crystal & space group & system & method & remark & result & experimental value \\
\hline
ordered In0.4Al0.6P0.4Sb0.6 & R3m & - & PET-MAD-S 1.6 (machine-learned potential) & - & mean atomic volume 28 Å³ per atom & - \\
Mg4HfTiO8 & P-1 & - & r2SCAN & - & theoretical Eg 3.3 eV & - \\
PbHfS3 & R3c & -2.4% biaxial strain in the (0001) plane & HSE06 & - & theoretical Eg^dir 1.918 eV; directionally averaged hole effective mass (harmonic mean) 0.604 mₑ; strain energy Es 12.84 meV/atom; average of the two in-plane principal stresses (tension taken as positive) -3.565 GPa & - \\
hafnium silicate & Cmmm & - & PBEsol & - & lowest zone-center optical phonon frequency (negative if imaginary) 141.8 cm⁻¹; average ε∞ 4.320; orientationally averaged refractive index in the long-wavelength limit 2.078 & HfSiO4 (phase not stated): electronic permittivity 3.8 \\
CoNi12Au3 & P4/mmm & - & EAM (force field) & - & polycrystalline shear modulus in the Voigt-Reuss-Hill approximation 55.85 GPa; Young's modulus (Voigt–Reuss–Hill average) 149.6 GPa; elastic modulus C11 201.1 GPa; elastic modulus C12 134.7 GPa; elastic modulus C13 133.7 GPa; elastic modulus C33 189.2 GPa & - \\
AgNCO & R3m & - & HSE06 & - & mean atomic volume 16 Å³ per atom & - \\
CrPt3 & P63/mmc & spins parallel & AM05 & - & total magnetic moment per atom 0.6 μB/atom & CrPt3 (Pm-3m): net moment 0.63 μB/atom (from the magnetisation, on an annealed alloy) \\
ordered Hf0.25Zr0.75Se1.5Te0.5 & P3m1 & external pressure of 1.5 GPa & rev-vdW-DF2 & - & D(E) averaged from about 0.4 eV below to about 0.4 eV above EF 0.249 states/eV per atom & - \\
CaSnTeO6 & P312 & - & mBJ & - & directionally averaged hole effective mass (harmonic mean) 4.526 mₑ & - \\
YZnIn & Imm2 & - & LDA & doubtful: it includes the strain energy of another functional's geometry & E_form -0.5 eV/atom & - \\
La2Zr2O7 & C2/m & -3% biaxial strain in the (001) plane & r2SCAN & - & effective mass of electrons 0.55 mₑ & - \\
Ti2TaCu6 & P6/mmm & external pressure of 6 GPa & r2SCAN & - & (V − V0)/V0 -3.373 % & - \\
C5H5ClISb & P2_1/m & - & r2SCAN+D3(BJ) & - & E_form 0.1 eV/atom & - \\
NbVTi2O8 & C222 & - & MACE-MPA-0 (machine-learned potential) & - & lowest zone-center optical phonon frequency (negative if imaginary) -62.77 cm⁻¹ & - \\
Ru4CoPtAl6 & P4/mmm & (001) in-plane biaxial strain of +1% & SCAN & - & D(E) averaged from about 0.4 eV below to about 0.4 eV above EF 0.570 states/eV per atom & - \\
SrZn3Ga & I4mm & under biaxial strain of +1.5% in the (110) plane, other dimensions fixed & v2-sregTM & - & D(E) averaged from about 0.2 eV below to about 0.2 eV above EF 0.457 states/eV per atom & - \\
Ti4FeAu3 & P4/mmm & (110) in-plane biaxial strain of -1.5% & PBEsol & - & D(E) averaged from about 0.2 eV below to about 0.2 eV above EF 1.123 states/eV per atom; strain energy Es 4.959 meV/atom; average of the two in-plane principal stresses (tension taken as positive) -3.180 GPa & - \\
Ti3Ni3PtAs4 & Cm & - & r2SCAN & - & ρ 7.477 g/cc; mean nearest-neighbor separation 2.410 angstrom; unit-cell parameter a 8.016 angstrom; b-axis lattice constant 8.056 angstrom; c 6.849 angstrom; interaxial angle β in the conventional cell 125.1 deg & - \\
HfSn2Se6 & - & two-dimensional structure, lattice fixed to that of HfSn2S6 & r2SCAN & - & electron affinity 5.3 eV & - \\
cubic quadruple perovskite LaMn7O12 & - & - & MS-PBEl & - & D(E) averaged from about 0.4 eV below to about 0.4 eV above EF 0.169 states/eV per atom; spin polarization P close to the Fermi level 86.80 %; largest on-site spin moment 3.877 μB & LaMn7O12 (monoclinic quadruple perovskite I2/m, C2/m): ordered moment 3.86 μB (for Mn, 1.5 K, neutron powder diffraction) \\
Mo4CoNi3Si4 & Pm & - & r2SCAN & - & mean Mo-site bond distance (CN = 11) 2.690 angstrom & - \\
Ca5Au4Mg & P4/mmm & -1.2% uniaxial strain along [001] & SOGGA & - & mean atomic volume 24 Å³ per atom & - \\
Pd3Se & Cmcm & - & PBEsol & - & unit-cell parameter a 7.715 angstrom; b-axis lattice constant 5.625 angstrom; c 5.855 angstrom; ρ 10.41 g/cc; mean nearest-neighbor separation 2.428 angstrom & - \\
CaCePd2As2 & Pmma & -0.8% uniaxial strain along [001] & r2SCAN & - & D(E) averaged from about 0.4 eV below to about 0.4 eV above EF 0.550 states/eV per atom; spin polarization P close to the Fermi level 40.99 %; largest on-site spin moment 0.748 μB & - \\